DFT results

ZrSSe (space group P63mc), Sb substituting for S, 1 in 8
functional: GFN1-xTB (tight binding)
remark: doubtful: it relaxed to a cell whose proportions differ from the given one's by over 8%
density of states within about 0.4 eV of the Fermi energy: 0.608 states/eV per atom

NaHg2(10-11) (space group P6/mmm), slab thickness = 10.7 Å
functional: PET-OMat-S (machine-learned potential)
surface energy: 0.24 J/m²

BaPbZrSnO6 (space group F-43m)
functional: PBE
Γ-point frequency of the computational cell's topmost phonon branch: 755.1 cm⁻¹

Pb2STe(010) (space group C2/m), slab thickness = 11.0 Å
functional: PBEsol
surface energy: 0.40 J/m²

Cs2TaCl6 (space group Fm-3m)
functional: PET-OMat-S (machine-learned potential)
volume: 33.4 Å³ per atom
lab value: volume 30.10 Å³/atom (200 K, diffraction)

BiSbSeTe2 (space group R3m)
functional: PET-OMAD-S+D3(BJ) (machine-learned potential)
arithmetic mean of the Voigt and Reuss shear moduli: 21.67 GPa
Young's modulus E in the Hill approximation: 56.24 GPa
elastic tensor component C11: 74.96 GPa
elastic tensor component C12: 24.78 GPa
elastic tensor component C13: 38.30 GPa
elastic tensor component C33: 63.49 GPa

HfSeTe (space group P3m1), sheet, 2 layers
functional: rev-vdW-DF2
remark: doubtful: it includes the strain energy of another functional's geometry
cleavage energy: 0.34 J/m²

NbWMoC3 (space group Amm2), (010) surface, 5.9 Å film
functional: PET-OMat-S (machine-learned potential)
surface energy: 3.09 J/m²

CdTeMoO6 (space group P-421m), free-standing 2D crystal, 2L
functional: rev-vdW-DF2
cleavage energy: 0.45 J/m²

In4NPAs2 (space group R3m), (11-20) surface, 8.1 Å film
functional: r2SCAN
ionization potential: 5.33 eV

mohite (dicopper tin trisulfide), (010) surface plane, slab thickness = 11.6 Å
functional: PW91
EA: 4.57 eV

Nb2CN (space group P-6m2), B_C center, 1 in every 12 substituted
functional: r2SCAN+D3(BJ)-ATM
density of states within about 0.4 eV of the Fermi energy: 0.498 states/eV per atom

indium monophosphide (InP)
functional: WC
calculated minimum vertical band gap: 0.285 eV
lab value: band gap 1.35 eV (cubic (-43m))

GaAlP2 (space group P3m1), (11-20) surface, 7.8 Å film
functional: PET-MAD-S 1.6 (machine-learned potential)
surface energy: 0.86 J/m²

wolfram (W), film with its surfaces parallel to the (110) planes, ≈11 Å thick, W → Ag substitution at the outermost W sites
functional: PBE
density of states within about 0.2 eV of the Fermi energy: 0.667 states/eV per atom

InBP2(11-20) (space group R3m), slab thickness = 3.6 Å
functional: LDA
calculated minimum vertical band gap: 1.170 eV